CoPtNi (P3m1); EAM (force field) (remark: without LO-TO splitting); top zone-centre optical mode: 278 cm^-1
InGa3SeS3 (P3m1), substitutional I on the Se site (I_Se), 1 out of 4; PBE+D3(BJ) (remark: doubtful: the moment doesn't fit the electron count, so bands are partly filled on this k-mesh); net spin magnetization integrated over the cell: 0.556 Bohr magnetons; largest local spin magnetic moment μ_spin: 0.046 Bohr magnetons
CoPd (P63/mmc), (10-10) surface, 4.6 Å film; PBEsol; work function: 5.13 eV
(11-20)-oriented Ge3C surface (P3m1), d_slab = 9.1 Å; optB88-vdW (remark: doubtful); N(E) within ~0.2 eV of E_F: 0.148 states/eV per atom
CdInAlS4, sheet; r2SCAN+D4 (remark: doubtful); ionization energy: 5.52 eV
hexagonal diamond Sn (P63/mmc), (10-10) surface, 8.0 Å film, hydrogen-capped; PBE; electron affinity: 4.25 eV
HfTaCrN3 (Imm2), (010) surface, 6.5 Å film; PBEsol; N(E) within ~0.2 eV of E_F: 0.399 states/eV per atom; spin polarisation of the electronic states near the Fermi level: -17.08 %; largest local spin magnetic moment μ_spin: 2.643 Bohr magnetons
SnSi2 (Cm); r2SCAN; calculated energy separation between the highest filled and lowest empty states: 0.000 eV
Al4SbPAs2 (Pm), neutral P vacancy (V_P), 32-site supercell; PBE (remark: doubtful: the moment doesn't fit the electron count, so bands are partly filled on this k-mesh); calculated energy separation between the highest filled and lowest empty states: 0.000 eV
(0001)-oriented Fe3Co2 surface (R-3m), d_slab = 8.2 Å; r2SCAN; magnetization M: 2.46 μ_B/atom
MgZnSe2, (11-20)-oriented slab, ~8 Å thick ({110} of the parent cubic lattice), outermost Se replaced by Te; PBEsol; electron affinity: 3.63 eV
BiSb3Se2Te4 (Pm); MACE-MPA-0+D3(BJ) (machine-learned potential); bulk modulus B: 34 GPa
CoFe (R-3m); PET-OMat-S (machine-learned potential); E_f: 0.06 eV per atom
C (R-3m), atomically thin sheet, 3-layer-thick film; PBE; work function: 4.52 eV [expt.: C (P63/mmc): work function = 4.8 eV (film, 7 layers, Kelvin probe force microscopy in ultra-high vacuum)]
ZrVWC2 (R3m), (11-20) surface, 6.2 Å film; SevenNet-l3i5 (machine-learned potential); specific surface energy: 3.03 J/m^2
(11-20)-oriented In2CS surface (P3m1), d_slab = 7.6 Å; PBEsol; calculated bandgap energy: 0.51 eV
Al2NP (P3m1), (11-20) surface, 8.7 Å film; PBE; specific surface energy: 0.28 J/m^2
CdZnS2 (R3m); HSE06@PBE; calculated E_g^dir: 2.371 eV
(010)-oriented BaPd2SbBi surface (Pmm2), d_slab = 12.2 Å; PBEsol; N(E) within ~0.2 eV of E_F: 0.556 states/eV per atom
(11-20)-oriented CaIn2P2 surface (P6_3/mmc), d_slab = 6.0 Å; r2SCAN+D4; work function: 4.26 eV
Cd6SeSTe4 (Cm); r2SCAN; directional harmonic mean hole mass ⟨1/m_h*⟩⁻¹: 0.217 m0; excess enthalpy over a mechanical mixture of Cm Cd3STe2 and Cm Cd3SeTe2: 0.084 meV per atom
1T-HfSe2 (P-3m1); PBE+D3(BJ); volume per atom: 24.2 Å3/atom
vacancy-ordered double perovskite Rb2PtI6; r2SCAN; bulk modulus B: 12 GPa
SrCd2PAs (P4mm), substitutional Ga on the Cd site (Ga_Cd), 1 out of 12; r2SCAN; cell length a: 4.437 angstrom; unit-cell edge length c: 7.064 angstrom; doped-site bond distance d_avg, averaged over the 8 nearest neighbours: 2.894 angstrom; relative change in volume per atom: -0.603 %
HgTe, (110) film, about 7 Å thick, with Se for the outermost Te; PBE; electron affinity: 4.89 eV
NaCu7O4 (C2/m), substitutional N on the O site (N_O) (4-fold site), 1 out of 8; PBEsol; calculated width of the largest electronic gap close to E_F: 0.853 eV; calculated energy separation between the highest filled and lowest empty states: 0.000 eV
A-La2O3, neutral O vacancy (V_O) (4-fold site), 30-site supercell; PBEsol; mean outward NN displacement Δr around the defect: 0.071 angstrom; largest displacement magnitude among host-lattice atoms: 0.118 angstrom
(11-20)-oriented NaLuS2 surface (R-3m), d_slab = 3.8 Å; PBE+D3; electron affinity: 2.40 eV
(010)-oriented CoTe2 surface (Pnnm), d_slab = 12.4 Å; PBE; N(E) within ~0.2 eV of E_F: 0.461 states/eV per atom
Na8Tl2ClF7Br2 (Pm); PBEsol (remark: doubtful: the cell and its end members may not have kept one structure); excess enthalpy over a mechanical mixture of R-3m Na4TlCl4Br and R-3m Na4TlF4Br: 10.95 meV per atom
(100)-oriented PbCdSe2 surface (Pmn2_1), d_slab = 4.0 Å; r2SCAN (remark: doubtful: it includes the strain energy of another functional's geometry); specific surface energy: 0.22 J/m^2
(010)-oriented Sn3Ge3SeS2Te3 surface (Cm), d_slab = 6.2 Å; revPBE (remark: doubtful: it includes the strain energy of another functional's geometry); specific surface energy: 0.29 J/m^2